First-principles data

DFT (PBEsol) predicts that ordered Ga0.5Al0.5N in No. 160 (applied [11-20]–[1-100] shear of +6.75%) has a calculated smallest direct gap of 2.372 eV.
In the lab, MgGeN2 (Pna21) shows a band gap of 4.28 eV (film, optical transmittance). DFT (PBEsol) predicts that MgGeN2 (magnesium germanium nitride) in No. 160 ((0001)-plane biaxial strain: +1.6%) (remark: doubtful: the gap is so narrow that the bands may be crossed or inverted) has a calculated smallest direct gap of 0.050 eV.